Task: estimate the PBE result for Ta7WC6Si2 (Cm) (-0.8% uniaxial strain along [001]).
Answer: lattice constant a 9.790 Å, lattice constant b 4.454 Å, lattice constant c 10.27 Å, density 12.87 g/cm³, mean distance to the nearest neighbour 2.147 Å and shortest distance from Si to its first shell of neighbours 2.117 Å

Q: What does PBEsol give for Zn4S3O (P3m1) (+1% biaxial strain in the (0001) plane)?
A: The lattice constant a is 3.697 Å, the lattice constant c is 11.80 Å, the density is 4.443 g/cm³, the mean distance to the nearest neighbour is 2.190 Å, the shortest distance from Zn to its first shell of neighbours is 1.952 Å and the longest distance from Zn to its first shell of neighbours is 2.319 Å.

Task: estimate the PBE result for monoclinic ZrO2 (P21/c) (+1.5% biaxial strain in the (001) plane).
Answer: lattice constant a 5.270 Å, lattice constant b 5.323 Å, lattice constant c 5.320 Å, density 5.575 g/cm³, mean distance to the nearest neighbour 2.119 Å and shortest distance from Zr to its first shell of neighbours 2.086 Å
In the lab, ZrO2 (monoclinic (baddeleyite), P21/c) shows a = 5.145, b = 5.208 Å (on the paper's own axes). In the lab, unstrained ZrO2 (baddeleyite, P21/c) shows a density of 5.89 g/cm³ (specific gravity).

Q: What does LDA give for ordered Ga0.5Al0.5Sb (P3m1)?
A: The lattice constant a is 4.295 Å, the lattice constant c is 7.084 Å, the density is 4.991 g/cm³ and the mean distance to the nearest neighbour is 2.634 Å.

Q: What does PBE give for YBiCr2O6 (R3)?
A: The lattice constant a is 5.526 Å, the lattice constant c is 14.35 Å, the density is 6.536 g/cm³, the mean distance to the nearest neighbour is 2.085 Å, the shortest distance from Cr to its first shell of neighbours is 2.036 Å and the longest distance from Cr to its first shell of neighbours is 2.083 Å.

Q: What does PBEsol give for Cd5ZnS6 (P3m1) (-1% biaxial strain in the (0001) plane)?
A: The lattice constant a is 4.018 Å, the lattice constant c is 20.17 Å, the density is 4.828 g/cm³, the mean distance to the nearest neighbour is 2.461 Å, the shortest distance from S to its first shell of neighbours is 2.319 Å and the longest distance from S to its first shell of neighbours is 2.519 Å.

Q: What does r²SCAN give for thortveitite-type Y2Si2O7 (-3% biaxial strain in the (100) plane)?
A: The lattice constant a is 7.013 Å, the lattice constant b is 8.724 Å, the lattice constant c is 4.594 Å, the density is 4.154 g/cm³, the mean distance to the nearest neighbour is 1.730 Å and the shortest distance from O to its first shell of neighbours is 1.611 Å.
In experiments on Y2Si2O7 (C2/m), a = 6.9, b = 8.98, c = 4.72 Å (on the paper's own axes). In experiments on unstrained Y2Si2O7 (β, C2/m), the density is 4.02 g/cm³ (theoretical (X-ray) density).

Q: What does PBEsol give for Sc2InGaS6 (Cm) (+2% biaxial strain in the (001) plane)?
A: The lattice constant a is 13.34 Å, the lattice constant b is 3.820 Å, the lattice constant c is 8.952 Å, the density is 3.591 g/cm³, the mean distance to the nearest neighbour is 2.399 Å and the shortest distance from In to its first shell of neighbours is 2.440 Å.